Calculated properties

At the r²SCAN level, orthorhombic Sr3SiO (Pnma) shows an average volume per atom of 26 A^3/atom. Experimentally, it has a volume of 25.54 Å³/atom (diffraction).